{"compound": "orthorhombic Ba₄Ru₃O₁₀", "space_group": "Cmce", "method": "revPBE", "bulk modulus [GPa]": 88, "measured": "bulk modulus = 113.3 GPa (X-ray diffraction to 5.4 GPa)"}
{"compound": "Ti2Ga", "space_group": "P63/mmc", "method": "RPBE", "volume [Å³/atom]": 16.7, "measured": "volume = 16.15 Å³/atom (diffraction)"}
{"compound": "crednerite CuMnO₂", "method": "RPBE, Reuss's bound, as under hydrostatic pressure", "bulk modulus [GPa]": 62, "measured": "bulk modulus = 116 GPa (monoclinic distorted delafossite, powder, synchrotron XRD in diamond anvil cell)"}
{"compound": "bcc Rb", "method": "vdW-DF-cx", "volume [Å³/atom]": 89.0, "measured": "volume = 87.10 Å³/atom (5 K, diffraction)"}
{"compound": "hexagonal Laves phase YOs₂", "method": "rev-vdW-DF2", "energy of formation [eV/atom]": -0.32, "measured": "formation enthalpy = -74.4 kJ/mol, or -0.257 eV/atom (powder, direct synthesis calorimetry at 1473 K)"}
{"compound": "rock salt AgF", "method": "r2SCAN-L", "remark": "the same as without the splitting, since it is a metal in r²SCAN-L", "highest phonon at Γ with LO-TO splitting [cm⁻¹]": 184, "measured": "zone-centre LO phonon = 9.6 THz (NaCl structure)"}
{"compound": "orthorhombic CrCl₂", "space_group": "Pnnm", "method": "HSE06", "spin moment of Cr [μB]": 3.44, "measured": "ordered moment = 3.86 μB (distorted rutile, for Cr)"}
{"compound": "α-Al₂O₃", "method": "revTPSS", "lattice constant a [Å]": 4.783, "lattice constant c [Å]": 13.039, "measured": "a = 4.76, c = 12.99 Å (corundum, room temperature or extrapolated to static limit)"}
{"compound": "tetragonal CaWO₄", "space_group": "I4₁/a", "method": "r²SCAN", "energy of formation [eV/atom]": -2.88, "measured": "formation enthalpy = -1645.2 kJ/mol (single crystal, 298 K)"}
{"compound": "cubic HgCr₂Se₄", "space_group": "Fd-3m", "method": "HSEsol", "spin moment of Cr [μB]": 2.99, "measured": "ordered moment = 3 μB (for Cr, 2 K, saturation magnetization per Cr ion)"}
{"compound": "tetragonal SrCu₂O₂", "space_group": "I4₁/amd", "method": "r2SCANh", "energy of formation [eV/atom]": -1.55}
{"compound": "Mg3Al2Si3O12", "space_group": "Ia-3d", "method": "vdW-DF-cx", "remark": "without LO-TO splitting", "top optical phonon [cm-1]": 1036}
{"compound": "beta-NbPt₃", "method": "r2SCAN+D4", "volume [Å³/atom]": 15.5, "measured": "volume = 15.35 Å³/atom (diffraction)"}
{"compound": "CdI2-type NiTe₂", "method": "revPBE", "energy of formation [eV/atom]": -0.20, "measured": "formation enthalpy = -21 kcal/mol (298 K)"}
{"compound": "MoSi2-type Hf₂Cu", "space_group": "I4/mmm", "method": "r2SCAN+D4", "volume [Å³/atom]": 18.4, "measured": "volume = 18.64 Å³/atom (diffraction)"}
{"compound": "altaite (PbTe)", "method": "r2SCANh", "isotropic shear modulus [GPa]": 27.0, "isotropic Young's modulus [GPa]": 66.9, "isotropic Poisson's ratio": 0.241, "elastic constant C11 [GPa]": 117, "elastic constant C12 [GPa]": 6.1, "elastic constant C13 [GPa]": 6.1, "measured": "shear modulus = 22 GPa (cubic, polycrystal, 293 K), Young's modulus = 56.9 GPa, Poisson's ratio = 0.27 (cubic, polycrystal, 293 K, isotropic average from single-crystal data), C11 = 107.95 GPa (altaite, 298 K), C12 = 7.64 GPa (altaite, 298 K)"}
{"compound": "cubic Ni₂TaAl", "space_group": "Fm-3m", "method": "vdW-DF2", "energy of formation [eV/atom]": -0.45}
{"compound": "Co3Sn2S2", "space_group": "R-3m", "method": "B3LYP", "net moment [μB/atom]": 0.43, "measured": "saturation moment per atom = 0.1314 μB (single crystal, magnetisation)"}
{"compound": "orthorhombic PdS2", "space_group": "Pbca", "system": "on the r2SCAN structure", "method": "LC-ωPBE", "calculated least direct gap [eV]": 6.86}
{"compound": "orthorhombic Ba₂GdInTe₅", "space_group": "Cmc2₁", "method": "HSE06", "net moment [μB/atom]": 0.78}
{"compound": "GaSb", "method": "r2SCAN0", "isotropic shear modulus [GPa]": 39.2, "isotropic Young's modulus [GPa]": 96.3, "isotropic Poisson's ratio": 0.229, "elastic constant C11 [GPa]": 95.7, "elastic constant C12 [GPa]": 40.8, "elastic constant C13 [GPa]": 40.8, "measured": "shear modulus = 34 GPa (polycrystal, 298 K), Young's modulus = 85 GPa (polycrystal, 298 K), Poisson's ratio = 0.3 (sphalerite), C11 = 88.39 GPa (298 K, ultrasonic wave velocities), C12 = 40.4 GPa (single crystal, 298 K, adiabatic)"}
{"compound": "NaH", "space_group": "Fm-3m", "method": "r²SCAN", "lattice constant a [Å]": 4.794, "measured": "a = 4.879 Å (fcc)"}
{"compound": "monoclinic Li₂In₂SiSe₆", "space_group": "Cc", "system": "geometry optimized at the r²SCAN+rVV10 level", "method": "r2SCANh", "calculated band gap [eV]": 2.53, "measured": "band gap = 2.54 eV (powder)"}
{"compound": "cubic RbBH₄", "space_group": "F-43m", "method": "r²SCAN", "volume [Å³/atom]": 13.9}
{"compound": "Heusler Pd₂MnSn", "method": "vdW-DF-cx", "lattice constant a [Å]": 6.337, "measured": "a = 6.38 Å (L21, 298 K)"}
{"compound": "half-Heusler ZrCoSb", "method": "HSE06", "volume [Å³/atom]": 18.3}
{"compound": "matlockite-type BaClF", "space_group": "P4/nmm", "method": "PBE", "bulk modulus [GPa]": 41, "measured": "bulk modulus = 62 GPa"}
{"compound": "orthorhombic PbCl₂", "system": "geometry optimized at the r²SCAN+rVV10 level", "method": "TASK", "calculated band gap [eV]": 5.43, "measured": "band gap = 4.86 eV (probably a direct gap, at an unstated temperature, from optical spectra, on microcrystals embedded in NaCl)"}
{"compound": "hexagonal TbB₂", "space_group": "P6/mmm", "method": "revPBE+D3", "volume [Å³/atom]": 11.9, "measured": "volume = 12.20 Å³/atom (diffraction)"}
{"compound": "RTP (RbTiO(PO₄))", "method": "B3LYP", "calculated least direct gap [eV]": 5.10, "measured": "optical gap = 3.44 eV (along a, polarized transmission)"}
{"compound": "alamosite (PbSiO₃)", "method": "r²SCAN", "volume [Å³/atom]": 15.0, "measured": "volume = 14.79 Å³/atom (diffraction)"}
{"compound": "cubic Laves phase ScAl₂", "method": "rev-vdW-DF2", "lattice constant a [Å]": 7.554, "measured": "a = 7.579 Å (MgCu2 type)"}